Simulation summary

When InAgO (P4/mmm) is calculated with LDA, the density of states within about 0.2 eV of the Fermi level is 0.272 states/eV per atom, the mean Fermi velocity is 5.289 10⁵ m/s, the shear modulus (Hill average) is 7.64 GPa, the Young's modulus (Hill average) is 22.33 GPa, the elastic constant C11 is 100.4 GPa and the elastic constant C12 is 89.51 GPa. When BaCoF4 (Cmc21) (under biaxial strain of +0.5% in the (001) plane) is calculated with PBEsol, the largest spin moment on one atom is 2.678 μB, the energy relative to the unstrained cell is 0.079 meV/atom and the mean in-plane stress, positive in tension is 0.416 GPa. As measured, unstrained BaCoF4 (Cmc21) has an ordered moment of 3.4 μB (for Co, 4.7 K). We ran GW (G0W0@PBE) on Mg3GeO4 (Cm) and found that its calculated band gap is 3.3 eV. We ran PBEsol on Hf4CoIr3Sb4 (P-43m) and found that its calculated smallest direct gap is 1.208 eV. When SrAl2HfO6 (R32) (at 16 gigapascals) is calculated with rVV10 (remark: doubtful), the hole mass (harmonic mean over directions) is 1.083 m_e. We ran SevenNet-0+D3(BJ) (machine-learned potential) on rhombohedral LiNbO3 (R3c) (at 1.5 gigapascals) and found that its lowest optical phonon at the zone centre (negative if imaginary) is 137.0 cm⁻¹. We ran GFN1-xTB (tight binding) on PtS (P42/mmc) (under biaxial strain of -1% in the (001) plane) (remark: doubtful: it relaxed to a cell whose proportions differ from the given one's by over 8%) and found that its volume is 18 Å³ per atom. Measurements on unstrained PtS (P42/mmc) find a volume of 18.36 Å³/atom (diffraction). We ran PET-OMat-S (machine-learned potential) on CuAu-ordered Ga2AsSb (P-4m2) (under biaxial strain of +1% in the (001) plane) and found that its lowest optical phonon at the zone centre (negative if imaginary) is 63.63 cm⁻¹. We ran PBEsol on BaB6 (Pm-3m) (remark: without LO-TO splitting) and found that its highest zone-center phonon is 1130 cm⁻¹. We ran revPBE on Y2AuAgSb4 (P-4m2) and found that its formation energy is -0.6 eV per atom. When Ge2SeTe (P4/mmm) is calculated with PET-MAD-S 1.6 (machine-learned potential), the lowest optical phonon at the zone centre (negative if imaginary) is -129.0 cm⁻¹. We ran r2SCAN on Ca3Mn2O7 (Cmc21) (+3% [001] uniaxial strain) and found that its electron effective mass is 0.65 electron masses. We ran PBEsol on Sn2Cd2SeTe3 (Pm) (lattice parameters set to Sn2Ge2SeTe3 values) and found that its density of states within about 0.2 eV of the Fermi level is 0.221 states/eV per atom. When HfSiO4 (Cmmm) (lattice parameters set to TiSiO4 values) is calculated with PBE, the calculated smallest direct gap is 1.768 eV. When ZrMo3Fe3Si6 (Cmm2) is calculated with PBE (remark: not the ground state), the formation energy is -0.3 eV per atom. We ran PBE on MgHf2O5 (Cmcm) (remark: doubtful) and found that its hole mass (harmonic mean over directions) is 1.020 m_e.